Calculated properties

tetragonal Al5Co4Ni in P4/mmm, No. 123 | DFT (LDA) (remark: doubtful: it includes the strain energy of another functional's geometry) | ΔEf: -0.6 eV per atom
D1a Cu4Ti | RPA@r²SCAN (remark: doubtful: it includes the strain energy of another functional's geometry) | ΔEf: -0.1 eV per atom; vs expt.: Cu4Ti (Pnma): formation enthalpy = -27.65 kJ/mol (calorimetry)
CaYPd4Al2 in P-6m2, (11-20) surface, 8.6 Å film | mBEEF | electronic density of states near the Fermi level (within about 0.2 eV): 0.493 states/eV per atom
B20 NiSi in P213, Rh substituting for Si, 1 in 16 | SCAN+rVV10 (remark: doubtful: it includes the strain energy of another functional's geometry) | substitutional energy: -1.9 eV
tetragonal GaLa3Zn2 in P4/mmm, No. 123, Li incorporated on the Zn sublattice, substitution level 1/8 | DFT-HSE06 (remark: doubtful) | substitutional energy: 0.6 eV
MgIn2 in P-62m | PET-OMAD-S (machine-learned potential) | atomic volume: 24 Å³/atom
Cu3Nb2O8 in P-1 | DFT-PBEsol (remark: not the ground state) | electron spin polarization in an energy window around EF: -8.49 % | highest spin moment of any atom: 0.541 μB; vs expt.: ordered moment = 0.89 μB (for Cu, the larger of two copper sites' moments, at 1.6 K, by neutron diffraction, on a powder)
Ta3Sn in Pm-3n, Ni substituting for Ta, 1 in 24 | optPBE-vdW | substitutional energy: 0.1 eV
(100)-oriented tetragonal Ca4NSb2 surface in I4/mmm, No. 139, slab thickness = 7.1 Å | DFT-PBEsol | specific surface energy: 0.8 J/m²
(001)-oriented trirutile-type NiO6Ta2 surface, slab thickness = 13.5 Å | PET-OMat-S (machine-learned potential) | specific surface energy: 2.1 J/m²
(110)-oriented orthorhombic Cu3InO2 surface in Cmce, No. 64, slab thickness = 9.2 Å | vdW-DF-cx (remark: doubtful: it includes the strain energy of another functional's geometry) | specific surface energy: 0.7 J/m²
(10-10)-oriented trigonal Mn2O6Ti surface in P-31m, No. 162, slab thickness = 12.4 Å | DFT-HSE06 (remark: not the ground state) | ionization potential: 6.7 eV
rhombohedral Ag2Cl6NaSc in R3, No. 146, Au incorporated on the Ag sublattice (site 2 of 2), substitution level 1/8 | CAM-B3LYP | calculated largest gap near EF: 7.255 eV | calculated occupied-unoccupied gap: 7.255 eV
Ga3BN2As2 in Cm, neutral N-on-B antisite, 32-atom cell, from the pure elements | PET-OMat-S (machine-learned potential) | E_form: 3.5 eV
monoclinic Al6TiW in C2/m, No. 12, neutral interstitial N atom, 24 atoms per supercell | DFT-r2SCAN | electronic density of states near the Fermi level (within about 0.4 eV): 0.303 states/eV per atom
Zr5Mo in P4/mmm, (110) surface, 4.7 Å film | r²SCAN+SOC | E_vac − EF: 4.0 eV
hexagonal Ag6AuPd in P-6m2, No. 187, neutral Ag vacancy (site 2 of 2), 24-atom cell, μi = μi(pure element) | DFT-HSE06 (remark: doubtful: it includes the strain energy of another functional's geometry) | E_form: 0.9 eV
rhombohedral GaNi3Zn3 in R-3m, No. 166 | PBEsol+DMFT | largest paramagnetic-state d-shell local moment at long times: 0.049 μB | largest unscreened (instantaneous) d-shell local moment: 0.908 μB | quasiparticle mass renormalisation: 1.173
trigonal Cu3NiSi2Sr2 in P3m1, No. 156 | DFT-PBEsol | ΔEf: -0.4 eV per atom
(101)-oriented tetragonal CaPt5Y4 surface in P4/mmm, No. 123, slab thickness = 13.5 Å | DFT-PBEsol | specific surface energy: 1.6 J/m²
tetragonal MoRuTaV in P4mm, No. 99, Re incorporated on the Mo sublattice, substitution level 1/8 | DFT-r2SCAN | unit-cell parameter a: 3.107 Å | unit cell dimension c: 6.223 Å | mean distance between the dopant and its 14 nearest neighbours: 2.862 Å | ΔV/V (per-atom volumes): -0.221 %
(11-20)-oriented hexagonal LuPPt surface in P-6m2, No. 187, slab thickness = 10.1 Å | HSE12s+SOC | E_vac − EF: 4.3 eV
(11-20)-oriented hexagonal ordered W0.5Mo0.5Ge surface in P-6m2, No. 187, slab thickness = 7.9 Å | DFT-PBEsol | E_vac − EF: 4.5 eV
CuInO3 in R3m, (11-20) surface, 5.1 Å film | MACE-MPA-0 (machine-learned potential) | specific surface energy: 0.8 J/m²